{"formula": "Mg2Rh2B", "sg": "Cmmm", "xc": "DFT (r2SCAN)", "remark": "elastically unstable", "ρ [g/cc]": 6.18}
{"formula": "I6 U1 V1", "sg": "C2/m, No. 12", "xc": "r2SCAN+U+rVV10", "volume per atom [A^3/atom]": 40.5}
{"formula": "Ba2 Ga4 Ge3 Sn1", "sg": "P4̄m2, No. 115", "xc": "DFT (r2SCAN)", "lightness in the CIE L*a*b* color space": 80, "a*": -1, "b* value": -4, "chroma (C*_ab)": 4}
{"formula": "Fe1 Mn5 O24 P6", "sg": "P1, No. 1", "xc": "r2SCAN+U", "ratio of bulk to shear moduli (K/G)": 3.10, "longitudinal wave speed c_L [km/s]": 7.63, "v_t [km/s]": 3.62, "Debye-averaged speed of sound [km/s]": 4.07, "Θ_D [K]": 530, "minimal lattice thermal conductivity (k_min) [W/m·K]": 1.6}
{"formula": "Al1 B2 O6 Tl1", "sg": "R3̄, No. 148", "xc": "DFT (r2SCAN)", "thallium 6s occupation number per atom": 0.8, "mean energy of the filled thallium 6s states measured from the valence band edge [eV]": -5.47, "thallium 6p occupation number per atom": 0.7, "mean energy of the filled thallium 6p states measured from the valence band edge [eV]": -3.38, "aluminum 3p occupation number per atom": 0.7, "mean energy of the filled aluminum 3p states measured from the valence band edge [eV]": -4.64}
{"formula": "Au3 Ca2 Ge1 Zn4", "sg": "P4̄m2, No. 115", "xc": "DFT (r2SCAN)", "bare plasma frequency ω_pl [eV]": 5.00, "√⟨v_F²⟩ [×10⁵ m/s]": 6.97, "ρ_0 × λ [×10⁻¹⁶ Ω m²]": 14.7, "minimum unscreened plasma frequency [eV]": 2.58, "plasma frequency along the direction where it is highest [eV]": 5.85, "product of resistivity and electron mean free path along the most favourable axis [×10⁻¹⁶ Ω m²]": 10.9}
{"formula": "C₁₁H₁₀Cl₂N₂", "sg": "Cc, No. 9", "xc": "hybrid DFT (HSE06)", "calculated bandgap [eV]": 3.75}
{"formula": "Ge2 S6 Sn1", "sg": "C2/c, No. 15", "xc": "r2SCAN+rVV10 shifted to the HSE06 gap", "refractive index (589 nm, nearly ⊥ ab plane)": 2.53, "index of refraction for b-polarized light (589 nm)": 2.58, "refractive index at 589 nm in a direction 10° from the a axis": 2.67}
{"formula": "Na4 S4 Sn1", "sg": "P4̄2₁c, No. 114", "xc": "DFT (r2SCAN)", "EFG V_zz (S) [×10²¹ V/m²]": 13.8, "sulfur electric field gradient (EFG) asymmetry parameter": 0.14, "absolute value of eQV_zz/h at the sulfur nucleus [MHz]": 23.2, "maximum sulfur nuclear quadrupole resonance (NQR) frequency [MHz]": 11.6}
{"formula": "Nb10 Sn7", "sg": "P3̄1m, No. 162", "xc": "DFT (r2SCAN)", "lightness in the CIE L*a*b* color space": 76, "a*": 0.00, "b* value": 3, "chroma (C*_ab)": 3}
{"formula": "cryolite-type Na₃CuF₆", "xc": "DFT (r2SCAN)", "hull distance [meV per atom]": 0.0, "energy of cohesion [eV per atom]": 3.77, "ρ [g/cc]": 3.43}
{"formula": "Cu3 Er2 K1 Se5", "sg": "Cmcm, No. 63", "xc": "DFT (r2SCAN)", "stiffness matrix element C44 [GPa]": 26.4, "stiffness matrix element C55 [GPa]": 27.7, "stiffness matrix element C66 [GPa]": 31.5}
{"formula": "C21H34O4SSi", "sg": "P1", "xc": "r2SCAN+rVV10", "oxygen 2p occupation number per atom": 4.8, "mean energy of the filled oxygen 2p states measured from the valence band edge [eV]": -3.13, "sulfur 3p occupation number per atom": 1.7, "mean energy of the filled sulfur 3p states measured from the valence band edge [eV]": -6.77}
{"formula": "Ru-1212 (Sr₂GdCu₂RuO₈)", "sg": "P4/mbm, No. 127", "xc": "r2SCAN+U", "partial DOS of Sr 4d states at E_F per eV and Sr atom": 0.002, "partial DOS of Gd 5d states at E_F per eV and Gd atom": 0.003, "partial DOS of Gd 4f states at E_F per eV and Gd atom": 0.006, "partial DOS of Cu 3d states at E_F per eV and Cu atom": 0.077, "partial DOS of Ru 4d states at E_F per eV and Ru atom": 0.11, "partial DOS of O 2p states at E_F per eV and O atom": 0.059}
{"formula": "CdIn2Cl4", "sg": "Pbam", "xc": "r2SCAN+rVV10", "stiffness matrix element C11 [GPa]": 30.5, "stiffness matrix element C12 [GPa]": 12.8, "stiffness matrix element C13 [GPa]": 13.6, "stiffness matrix element C22 [GPa]": 30.7, "stiffness matrix element C23 [GPa]": 12.3, "stiffness matrix element C33 [GPa]": 33.3}
{"formula": "La1 Mg4", "sg": "I4/m, No. 87", "xc": "DFT (r2SCAN)", "mean La Bader volume [Å³]": 31.6, "mean Mg Bader volume [Å³]": 25.0}
{"formula": "La3YAs4", "sg": "Cmmm", "xc": "r2SCAN+rVV10", "arsenic 4p occupation number per atom": 4.0, "occupied As 4p band center relative to the Fermi level [eV]": -1.73}
{"formula": "Ag1 Cu2 Pd4", "sg": "R3̄m, No. 166", "xc": "DFT (r2SCAN)", "average interband ε₂ between 800 and 2500 nm": 30}
{"formula": "As1 O5 V1", "sg": "P2₁/c, No. 14", "xc": "DFT (r2SCAN)", "hull distance [meV per atom]": 7, "energy of cohesion [eV per atom]": 4.96, "ρ [g/cc]": 4.01}
{"formula": "Cr5 Rb1 S8", "sg": "C2/m, No. 12", "xc": "DFT (r2SCAN)", "K_0 [GPa]": 63}
{"formula": "C16H28O2S2Si4", "sg": "P-1", "xc": "r2SCAN+rVV10", "hull distance [meV per atom]": 119, "energy of cohesion [eV per atom]": 4.53, "ρ [g/cc]": 1.32}
{"formula": "BaHfGeO5", "sg": "C2/c", "xc": "DFT (r2SCAN)", "hull distance [meV per atom]": 9, "energy of cohesion [eV per atom]": 6.29, "ρ [g/cc]": 6.54, "formation energy E_f calculated with spin–orbit coupling (SOC) [eV per atom]": -2.979}
{"formula": "omega-phase Zr", "xc": "DFT (r2SCAN)", "ΔE_f [eV per atom]": 0.00}
{"formula": "Mg1 Mn1 Se2", "sg": "Pna2₁, No. 33", "xc": "r2SCAN+rVV10", "hole eff. mass (b direction) [m_e]": 0.68, "hole effective mass along the c axis [m_e]": 4.6, "a-axis hole mass m_h,a [m_e]": 23}
{"formula": "La5Sc4Pt4", "sg": "I4/m", "xc": "DFT (r2SCAN)", "EFG V_zz (Sc) [×10²¹ V/m²]": 2.89, "scandium electric field gradient (EFG) asymmetry parameter": 0.42, "absolute value of eQV_zz/h at the scandium nucleus [MHz]": 15.4, "maximum scandium nuclear quadrupole resonance (NQR) frequency [MHz]": 3.23}
{"formula": "NaCaGeO3(OH)", "sg": "P21", "xc": "DFT (r2SCAN)", "stiffness matrix element C44 [GPa]": 41.0, "stiffness matrix element C55 [GPa]": 49.4, "stiffness matrix element C66 [GPa]": 45.2, "stiffness matrix element C15 [GPa]": 3.6, "stiffness matrix element C25 [GPa]": 6.4, "stiffness matrix element C35 [GPa]": 12.4}
{"formula": "epsilon-Ag3Sn", "sg": "Pmmn", "xc": "DFT (r2SCAN)", "shear elastic modulus [GPa]": 26.3, "Young's modulus [GPa]": 71.9, "Poisson ratio (ν)": 0.37, "ρ [g/cc]": 9.76, "hydrostatic bulk modulus [GPa]": 89.4, "universal anisotropy index A^U": 0.09, "experimental value": "Young's modulus 78.9 GPa (nanoindentation), density 9.93 g/cm³ (Cu3Ti type (oP8))"}
{"formula": "TlBi(SO4)2", "sg": "R-3", "xc": "DFT (r2SCAN)", "basal-plane hole effective mass [m_e]": 1.9, "hole effective mass along the c axis [m_e]": 1.3}
{"formula": "Au2 Bi2 Pt1 Sn2", "sg": "C2/m, No. 12", "xc": "DFT (r2SCAN)", "unscreened free-carrier plasma energy ħω_p [eV]": 6.36, "minimum unscreened plasma energy over polarizations [eV]": 4.82, "first (lowest) plasmon energy [eV]": 10.23, "Q_LSP (−ε′/ε″) at 633 nm": 1.0, "solar absorptance α_s (opaque) [%]": 23, "visible light transmittance of a 10 nm film [%]": 19}
{"formula": "Ag2 Ni1 O6 Te1", "sg": "P1̄, No. 2", "xc": "r2SCAN+U", "K_0 [GPa]": 107}
{"formula": "W4Cr3", "sg": "I4/mmm", "xc": "DFT (r2SCAN)", "ΔE_f [eV per atom]": 0.17}
{"formula": "Ga1 O3 Sc1", "sg": "R3̄, No. 148", "xc": "DFT (r2SCAN)", "ΔE_f [eV per atom]": -2.92}